Q: What does GGA-PBEsol give for orthorhombic OsB2 (+2.4% biaxial strain parallel to (010), zero out-of-plane strain)?
A: The DOS within ~0.2 eV of EF is 0.217 states/eV per atom, the Drude ħω_p (rms average over x, y and z) is 4.428 eV, the ⟨ρλ⟩ (orientational average) is 15.35 10⁻¹⁶ Ω m², the E_strained − E_unstrained is 24.85 meV/atom and the average in-plane stress (σxx + σyy)/2 (tensile > 0) is 17.23 GPa.

Q: What does GGA-PBEsol give for hcp Pb (space group P63/mmc)?
A: The DOS within ~0.2 eV of EF is 0.545 states/eV per atom, the average Fermi velocity is 10.49 10⁵ m/s, the modulus of rigidity (Hill average) is 11.30 GPa, the E_VRH is 31.38 GPa, the single-crystal elastic constant C11 is 71.26 GPa and the single-crystal elastic constant C12 is 43.37 GPa.
In the lab, Pb (Fm-3m) shows a Young's modulus of 16 GPa. In the lab, Pb (fcc, Fm-3m) shows a shear modulus of 5.5 GPa.

Q: What does GGA-PBEsol give for L12 LaPd3 (space group No. 221)?
A: The DOS within ~0.2 eV of EF is 0.236 states/eV per atom, the Drude ħω_p (rms average over x, y and z) is 4.585 eV and the ⟨ρλ⟩ (orientational average) is 18.62 10⁻¹⁶ Ω m².

Q: What does r²SCAN give for V (space group Im-3m) (+1.5% biaxial strain in the (110) plane)?
A: The DOS within ~0.2 eV of EF is 1.673 states/eV per atom, the average Fermi velocity is 4.066 10⁵ m/s, the Drude ħω_p (rms average over x, y and z) is 8.130 eV, the ⟨ρλ⟩ (orientational average) is 3.565 10⁻¹⁶ Ω m², the E_strained − E_unstrained is 2.347 meV/atom and the average in-plane stress (σxx + σyy)/2 (tensile > 0) is 1.681 GPa.
In experiments on unstrained V (Im-3m), the plasma energy is 5.16 eV (Drude fit by eye to infrared optical constants).

Task: estimate the GGA-PBE result for SrZn2Sb2 (space group No. 164) (remark: doubtful).
Answer: DOS within ~0.2 eV of EF 0.040 states/eV per atom

Q: What does GGA-PBEsol give for L12 ZnPt3 (space group No. 221) (remark: doubtful)?
A: The DOS within ~0.2 eV of EF is 0.899 states/eV per atom and the average Fermi velocity is 4.068 10⁵ m/s.

Q: What does r²SCAN give for InCu2Sb (space group No. 187)?
A: The DOS within ~0.2 eV of EF is 0.281 states/eV per atom, the average Fermi velocity is 10.25 10⁵ m/s, the modulus of rigidity (Hill average) is 36.72 GPa, the E_VRH is 96.72 GPa, the single-crystal elastic constant C11 is 129.3 GPa and the single-crystal elastic constant C12 is 84.35 GPa.

Task: estimate the LDA result for TiMo (space group Pm-3m).
Answer: DOS within ~0.2 eV of EF 1.594 states/eV per atom, average Fermi velocity 4.410 10⁵ m/s, Drude ħω_p (rms average over x, y and z) 8.933 eV and ⟨ρλ⟩ (orientational average) 3.594 10⁻¹⁶ Ω m²

Q: What does GGA-PBEsol give for B11 ZrAg (space group No. 129) (+2.4% [110] uniaxial strain)?
A: The DOS within ~0.2 eV of EF is 0.569 states/eV per atom, the average Fermi velocity is 4.651 10⁵ m/s, the Drude ħω_p (rms average over x, y and z) is 4.497 eV, the ⟨ρλ⟩ (orientational average) is 12.89 10⁻¹⁶ Ω m², the E_strained − E_unstrained is 5.096 meV/atom and the uniaxial stress (tension positive) is 3.384 GPa.

Task: estimate the r²SCAN result for NiAl5 (space group No. 123).
Answer: DOS within ~0.2 eV of EF 0.345 states/eV per atom

Q: What does GGA-PBE give for CsCl-type ZrRu?
A: The DOS within ~0.2 eV of EF is 0.307 states/eV per atom, the average Fermi velocity is 6.972 10⁵ m/s, the Drude ħω_p (rms average over x, y and z) is 4.975 eV and the ⟨ρλ⟩ (orientational average) is 15.59 10⁻¹⁶ Ω m².

Task: estimate the LDA result for B2 TiOs.
Answer: DOS within ~0.2 eV of EF 0.220 states/eV per atom

Task: estimate the vdW-DF2 result for RuAgPt2 (space group No. 156).
Answer: DOS within ~0.2 eV of EF 1.473 states/eV per atom and average Fermi velocity 2.570 10⁵ m/s

Q: What does LDA (VWN) give for TiRhCoAl (space group No. 99)?
A: The DOS within ~0.2 eV of EF is 0.630 states/eV per atom and the average Fermi velocity is 2.667 10⁵ m/s.

Q: What does r²SCAN give for beta-brass (CuZn)?
A: The DOS within ~0.2 eV of EF is 0.235 states/eV per atom, the average Fermi velocity is 13.40 10⁵ m/s, the Drude ħω_p (rms average over x, y and z) is 9.890 eV and the ⟨ρλ⟩ (orientational average) is 7.107 10⁻¹⁶ Ω m².

Task: estimate the r²SCAN result for ZrC2 (space group P6/mmm) (on the lattice of ZrB2).
Answer: DOS within ~0.2 eV of EF 0.307 states/eV per atom, average Fermi velocity 8.363 10⁵ m/s, Drude ħω_p (rms average over x, y and z) 8.014 eV, Drude plasma frequency for light polarized in the basal plane 8.469 eV, Drude ħω_p (c-axis component) 7.018 eV and ⟨ρλ⟩ (orientational average) 7.284 10⁻¹⁶ Ω m²

Task: estimate the GGA-PBE result for Ag3Rh (space group No. 187).
Answer: DOS within ~0.2 eV of EF 0.682 states/eV per atom and average Fermi velocity 4.878 10⁵ m/s

Task: estimate the GGA-PBE result for rock-salt HfN ((110) biaxial strain, ε = -1.2%).
Answer: DOS within ~0.2 eV of EF 0.296 states/eV per atom, average Fermi velocity 10.99 10⁵ m/s, E_strained − E_unstrained 5.438 meV/atom and average in-plane stress (σxx + σyy)/2 (tensile > 0) -6.453 GPa

Task: estimate the GGA-PBEsol result for HfMoC (space group No. 156).
Answer: DOS within ~0.2 eV of EF 0.676 states/eV per atom, average Fermi velocity 2.202 10⁵ m/s, Drude ħω_p (rms average over x, y and z) 2.462 eV, Drude plasma frequency for light polarized in the basal plane 2.560 eV, Drude ħω_p (c-axis component) 2.256 eV and ⟨ρλ⟩ (orientational average) 18.39 10⁻¹⁶ Ω m²

Task: estimate the r²SCAN+D3(BJ)-ATM result for D022 VAl3 (space group I4/mmm) (+3% uniaxial strain along [110]) (remark: doubtful).
Answer: DOS within ~0.2 eV of EF 0.163 states/eV per atom

Q: What does AM05 give for HfMoC2 (space group No. 115)?
A: The DOS within ~0.2 eV of EF is 0.491 states/eV per atom and the average Fermi velocity is 3.991 10⁵ m/s.

Task: estimate the r²SCAN result for purple plague (AuAl2) (space group No. 225) (at 5 GPa).
Answer: DOS within ~0.2 eV of EF 0.288 states/eV per atom, average Fermi velocity 11.26 10⁵ m/s, Drude ħω_p (rms average over x, y and z) 7.787 eV and ⟨ρλ⟩ (orientational average) 10.00 10⁻¹⁶ Ω m²

Task: estimate the GGA-PBEsol result for Ti2InC (space group No. 194).
Answer: DOS within ~0.2 eV of EF 0.303 states/eV per atom

Q: What does revPBE give for CaCuS2 (space group No. 123) (remark: doubtful)?
A: The DOS within ~0.2 eV of EF is 0.272 states/eV per atom.